Calculated properties

BiTe (F-43m); HSE06 (remark: doubtful: it includes the strain energy of another functional's geometry); relative energy (rocksalt phase = 0) 306.1 meV/atom
CsH2O8P2Sc (P2_1/c), uniaxially strained by +1.5% along [100]; r2SCAN+D3(BJ); mean atomic volume 13 A^3/atom; vs measured: unstrained CsH2O8P2Sc (P21/c): volume 12.88 Å³/atom (295 K, diffraction)
rock-salt TaC (Fm-3m); WC; electronic DOS in a window of about ±0.2 eV centered on the Fermi energy 0.311 states/eV per atom; mean Fermi speed 9.570 10⁵ m/s
O4TaTi (C2/m); CHGNet 0.3.0 (machine-learned potential); softest optical mode frequency at q = 0 (negative if unstable) 68.36 cm-1
TiTa2S2Se4 (P3m1); r2SCAN+D3(BJ); ΔHf -1.1 eV per atom
SiTe (Cmc2_1), uniaxially strained by -0.75% along [001]; r2SCAN+rVV10; strain averaged over the two transverse directions 0.086 %
S3Y2 (Fddd), lattice fixed to that of Sc2S3; mBEEF; median energy of optical excitations 6.398 eV
Cr3NiP4 (P-1); PET-OMat-S (machine-learned potential) (remark: not the ground state); bulk elastic modulus 149 GPa
C2Mg2NbZr3 (P3m1); WC (remark: doubtful: it includes the strain energy of another functional's geometry); ΔHf -0.4 eV per atom
RuSiTa (Pnma), lattice fixed to that of TaCoSi; PBEsol; electronic DOS in a window of about ±0.4 eV centered on the Fermi energy 0.581 states/eV per atom
CuIrS4 (P2/m); PBEsol; ΔHf -0.3 eV per atom
AgPPd5 (P4/mmm); revTPSS; theoretical band gap 0.0 eV